DFT results

We ran DFT-PBEsol on AsNb<sub>2</sub>P [P-6m2] (remark: without LO-TO splitting) and found that its highest optical phonon frequency at Γ is 368 cm-1.
When O<sub>4</sub>SiSn [I-4] (uniaxially strained by -3.6% along [001]) is calculated with DFT-r2SCAN, the a-axis length is 5.321 Å, the c-axis lattice parameter is 7.499 Å, the ρ<sub>calc</sub> is 3.297 g/cm³, the average distance from each atom to its closest neighbor is 1.677 Å, the minimum distance from Si to its nearest neighbors is 1.625 Å and the longest Si bond length in the first coordination shell is 1.625 Å.
When rock-salt YAs [Fm-3m] (-4.5% biaxial strain in the (001) plane, other dimensions held) is calculated with DFT-PBEsol, the average distance from each atom to its closest neighbor is 2.745 Å, the minimum distance from Y to its nearest neighbors is 2.745 Å and the longest Y bond length in the first coordination shell is 2.874 Å.
When AlCu [Pm-3m] is calculated with DFT-PBE, the atomic volume is 13 Å^3/atom. Experimentally, AlCu (C2/m) has a volume of 14.03 Å³/atom (diffraction).
We ran PBEsol on HSE06 bands + spin-orbit coupling on Zn2STe [R3m] (-0.5% uniaxial strain along [0001]) and found that its electron mobility averaged over all directions at 300 K is 481.9 cm²/Vs, its electron mobility along the stress direction at 300 K is 502.9 cm²/Vs, its average electron mobility perpendicular to the stress at 300 K is 471.4 cm²/Vs, its hole mobility at 300 K averaged over x, y and z is 189.0 cm²/Vs, its μ<sub>p</sub> (∥ stress, 300 K) is 40.85 cm²/Vs and its average hole mobility perpendicular to the stress at 300 K is 263.1 cm²/Vs.
We ran DFT-PBEsol on O<sub>4</sub>SiTi [I-4m2] and found that its n<sub>avg</sub> (long-wavelength limit, mean over directions) is 2.241 and its birefringence n<sub>∥</sub> − n<sub>⊥</sub> relative to the optic axis is 0.067.
We ran rev-vdW-DF2 on C [R-3m] (-3% biaxial strain in (0001), no Poisson relaxation) and found that its strain energy E<sub>s</sub> is 67.76 meV atom⁻¹ and its mean in-plane normal stress in the tension-positive convention is -42.11 GPa.
When CaF2-type NiSi<sub>2</sub> (at 10 GPa) is calculated with DFT-PBEsol, the EPC constant λ is 0.269 and the electronic mean free path at T = 300 K is 14.20 nm.